With PBEsol, we obtain for scandium indium aluminum nitride (Sc2InAlN4) (P2/m, monoclinic) a calculated bandgap energy of 1.4 eV.
Calculations on Cs2CaCd2Se4 (C2/m) with HSE06 yield a calculated bandgap energy of 2.5 eV.
Calculations on lanthanum platinum arsenide (LaPtAs) (P63/mmc, hexagonal) with r2SCAN+SOC yield a calculated bandgap energy of 0.0 eV.
With LDA, we obtain for GeSi3 (Cc) (+3% uniaxial strain along [100], other dimensions held) a calculated bandgap energy of 0.0 eV.
Calculations on Au2ZnGeTe4 (I-4, tetragonal) with SCAN+rVV10 yield a calculated bandgap energy of 0.0 eV.
With LDA, we obtain for SiGe (P-6m2, hexagonal) a calculated bandgap energy of 0.3 eV. Experimentally, Si0.5Ge0.5 (alloy, amorphous) has an optical gap of 1.45 eV (film, hydrogenated a-Si,Ge:H, about 50 at.% Ge, glow discharge, Tauc plot).
Calculations on Sn4SSeTe2 (R-3m, rhombohedral) (in the unit cell of Pb4SSeTe2) with r2SCAN (remark: doubtful: the gap is so narrow that the bands may be crossed or inverted) yield a calculated bandgap energy of 0.1 eV.
Calculations on intermetallic BaPd2Al3 (P6/mmm, hexagonal) with HSE06 yield a calculated bandgap energy of 0.0 eV.
With HSE06, we obtain for Sn2Pb3SeTe4 (R3m, rhombohedral) a calculated bandgap energy of 0.8 eV.
With r2SCAN, we obtain for potassium gold copper sulfide (K2AuCuS2) (C2/m, monoclinic) a calculated bandgap energy of 1.6 eV.
Calculations on HfTaCSb (P63mc, hexagonal) with LDA (VWN) yield a calculated bandgap energy of 0.0 eV.
Calculations on In2Al3P4As (R3m, rhombohedral) with PBE0 yield a calculated bandgap energy of 2.1 eV.
With optB88-vdW, we obtain for barium zinc phosphide (BaZn2P2) (I4/mmm, tetragonal) a calculated bandgap energy of 0.0 eV.
With HISS, we obtain for In2Al5As4Bi3 (R3m, rhombohedral) (-1.6% strain applied along the [1-100] axis) a calculated bandgap energy of 0.0 eV.
With mTASK, we obtain for Ti3S5Te (P31m, trigonal) a calculated bandgap energy of 0.3 eV.
With DD-r2SCANH, we obtain for 2H-tungsten disulfide (P63/mmc, hexagonal) ((0001) in-plane biaxial strain of -2%) a calculated bandgap energy of 1.6 eV. Experimentally, unstrained WS2 (P63/mmc) has a band gap of 1.4 eV (bulk, indirect).
With r2SCAN, we obtain for calcium gold tin germanide (CaAu3SnGe) (P-6m2, hexagonal) a calculated bandgap energy of 0.0 eV.
With HSE12, we obtain for C38-type manganese aluminum germanide ((110) in-plane biaxial strain of +1%) a calculated bandgap energy of 0.0 eV. Experiment gives unstrained MnAlGe (P4/nmm) a band gap of 0 eV (metallic, no gap).
With PBEsol+SOC, we obtain for LaV2Si2C (P4/mmm, tetragonal) a calculated bandgap energy of 0.0 eV.
Calculations on CoPt2Al4 (R-3m) with vdW-DF3-opt1 yield a calculated bandgap energy of 0.0 eV.
With HSE06, we obtain for silver aluminum tin telluride (AgAlSnTe4) (I-4, tetragonal) a calculated bandgap energy of 1.3 eV.
With HSE06, we obtain for intermetallic Co3Rh (Pm-3m, cubic) a calculated bandgap energy of 0.0 eV.
Calculations on scheelite-type calcium selenate with TASK yield a calculated bandgap energy of 5.4 eV.
With r2SCAN, we obtain for In4AlP4As (I-4m2, tetragonal) (at 1 gigapascals) a calculated bandgap energy of 1.3 eV.
With vdW-DF, we obtain for Na2CdSnSTe3 (Cm) (on the lattice of Na2ZnSnSTe3) a calculated bandgap energy of 0.4 eV.
With HSE06, we obtain for intermetallic TaMoGa (I4mm, tetragonal) a calculated bandgap energy of 0.0 eV.
Calculations on barium zinc lead sulfide (BaZn2Pb3S6) (C2/m, monoclinic) with HSE06 yield a calculated bandgap energy of 1.6 eV.
With LDA, we obtain for intermetallic Ag2Au3Zn (P4/mmm, tetragonal) (in the unit cell of Ag2Pd3Zn) a calculated bandgap energy of 0.0 eV.
Calculations on In2PdClBr3 (Amm2, orthorhombic) with GW (G0W0 from r2SCAN) yield a calculated bandgap energy of 1.9 eV.
Calculations on gallium silicide (Ga5Si) (P-62m, hexagonal) with WC yield a calculated bandgap energy of 0.0 eV.
Calculations on Tl3TaSe4 (thallium tantalum selenide) (I-43m, cubic) (in the unit cell of Tl3TaS4) with DD-RSH-CAM yield a calculated bandgap energy of 2.3 eV.
Calculations on InSiS3 (P-31m, trigonal) ((0001) in-plane biaxial strain of +0.5%) with HSE06+D3 yield a calculated bandgap energy of 2.3 eV.